Simulation summary

Q: What does DFT (r2SCAN) give for Al2ZrO5 (Cmcm)?
A: The directional harmonic mean hole mass ⟨1/m_h*⟩⁻¹ is 1.183 m₀.

Task: estimate the DFT (PBE) result for MgO (under an applied pressure of 5 GPa).
Answer: theoretical bandgap energy 4.8 eV
As measured, MgO (Fm-3m) at ambient pressure has a band gap of 7.8 eV.

Task: estimate the DFT (PBE) result for MgPb (P4/mmm) (+3.6% biaxial strain in the (001) plane, other dimensions held) (remark: without LO-TO splitting).
Answer: highest-frequency Γ mode without LO–TO splitting 118 1/cm

Task: estimate the hybrid DFT (HSE06) result for a 2D sheet of Sb2Se3.
Answer: electron affinity (EA) 4.9 eV

Q: What does DFT (PBE) give for ordered RuGe0.5Si0.5 (P2_1) (under an applied pressure of 1.5 GPa)?
A: The theoretical direct band gap is 0.284 eV.
As measured, RuGe0.5Si0.5 (alloy, P213) at ambient pressure has a band gap of 0.2 eV (electrical transport).

Task: estimate the DFT (PBEsol) result for WC-type TaC.
Answer: bulk modulus K 311 GPa
Experiment gives TaC (Fm-3m) a bulk modulus of 330 GPa.

Task: estimate the optB88-vdW result for PdIn3 (I4/mmm).
Answer: D(E) averaged from about 0.2 eV below to about 0.2 eV above E_F 0.395 states/eV per atom and average Fermi velocity 10.07 10⁵ m/s

Q: What does DFT (r2SCAN) give for ordered PbS0.5Se0.5 (C2/m) (remark: doubtful)?
A: The directional harmonic mean hole mass ⟨1/m_h*⟩⁻¹ is 0.145 m₀.

Q: What does HSE06@PBE give for LuAl3O6 (R-3)?
A: The theoretical direct band gap is 6.760 eV.

Q: What does PET-OMat-S (machine-learned potential) give for LiMgPtSn (F-43m) (remark: without LO-TO splitting)?
A: The highest-frequency Γ mode without LO–TO splitting is 327 1/cm.

Task: estimate the PBE+D3(BJ) result for MoSSe (P-3m1).
Answer: ρ 6.205 g/cc, average distance from each atom to its closest neighbor 2.444 Å, lattice constant a 3.212 Å and lattice constant c 24.81 Å

Task: estimate the DFT (PBE) result for Ni2AuSn (Cmcm).
Answer: D(E) averaged from about 0.2 eV below to about 0.2 eV above E_F 0.540 states/eV per atom

Task: estimate the PBE+U result for KTl2MnF6 (P-1).
Answer: magnetic moment per atom 0.4 Bohr magnetons per atom

Q: What does LAK give for VPtTe4 (P2/m) (remark: doubtful: it includes the strain energy of another functional's geometry)?
A: The ΔH_f is -0.3 eV per atom.

Q: What does HSE06@PBE give for matlockite-type BaFI (P4/nmm) (+0.8% uniaxial strain along [100])?
A: The theoretical direct band gap is 4.813 eV.

Q: What does r2SCAN+D4 give for CuInCl4 (P2/m)?
A: The volume is 23 Å³ per atom.

Q: What does hybrid DFT (HSE06) give for Ga3B2NP4 (R3m)?
A: The theoretical direct band gap is 0.468 eV.

Task: estimate the DFT (r2SCAN) result for Co (Fm-3m).
Answer: bulk modulus K 207 GPa
In the lab, it shows a bulk modulus of 187 GPa (fcc).

Q: What does DFT (PBE) give for Pb3Nb2SnO9 (P4mm) (remark: doubtful: it includes the strain energy of another functional's geometry)?
A: The ΔH_f is -1.7 eV per atom.

Task: estimate the PBE+U result for Na2MgMnF7 (Imma).
Answer: ΔH_f -3.2 eV per atom

Q: What does PW91 give for HfAuGa (P-6m2)?
A: The theoretical bandgap energy is 0.0 eV.

Q: What does GW (G0W0 from PBE) give for gamma-CuI (F-43m)?
A: The theoretical bandgap energy is 1.7 eV.
Measurements on CuI (F-43m) find a band gap of 3.12 eV (γ, zincblende, 0 K, direct).

Q: What does rigid-ion Morse (force field) give for Mg3ZnSn2O8 (R-3m) (+0.8% uniaxial strain along [0001])?
A: The strain energy E_s is 0.535 meV/atom and the uniaxial tensile stress (negative in compression) is 1.870 GPa.

Task: estimate the DFT (PBEsol) result for Cu2Si (P6_3/mmc) (under an applied pressure of 6 GPa).
Answer: D(E) averaged from about 0.2 eV below to about 0.2 eV above E_F 0.272 states/eV per atom